First-principles data

GaAl2N3 (P3m1), (11-20) surface, 9.4 Å film by HSE06@PBE -> theoretical band gap 3.51 eV [lab value: GaAl2N3 (alloy, P63mc): band gap = 4.87 eV (film, optical transmittance and reflectance)]
Si3Ge5 (P-43m) by Tersoff (force field) -> bulk modulus 84 GPa
Al4Sb3P (P-43m), neutral Al_i, pure-element reservoirs, 32-atom supercell by PET-OMat-S (machine-learned potential) -> defect formation energy 1.79 eV
ScInN2 (Pmmn), Mg_Sc, Mg doping level: 25% by LDA -> lattice constant a 3.207 Å, lattice constant b 4.538 Å, lattice constant c 6.330 Å, mean distance from the doped site to its 6 nearest neighbours 2.255 Å, change in volume per atom -0.748 %
InGa2AlO6 (Cm) by PBE -> hole mass (harmonic mean over directions) 2.854 m_e
Ba3Sr3Pb2SO (I-42m) by SevenNet-0 (machine-learned potential) -> volume 34.5 Å³ per atom
fluorite-type PtAl2 (Fm-3m) by LAK -> density of states within about 0.4 eV of the Fermi level 0.370 states/eV per atom
NbSiC2 (P6_3mc), Ta_Nb, 1 out of 8 by rVV10 -> density of states within about 0.4 eV of the Fermi level 0.397 states/eV per atom
FeCo4 (Immm) by vdW-DF-cx -> theoretical band gap 0.00 eV
Cu2AlGaSe4 (I-4) by vdW-DF-C09 -> volume 22.1 Å³ per atom
KZnBi (P4/nmm) by MS2 -> theoretical gap between filled and empty levels 0.000 eV
NbMoSe4 (Pmma), 2D form, thickness of 3 layers by r2SCAN+D3(BJ)-ATM -> work function 5.68 eV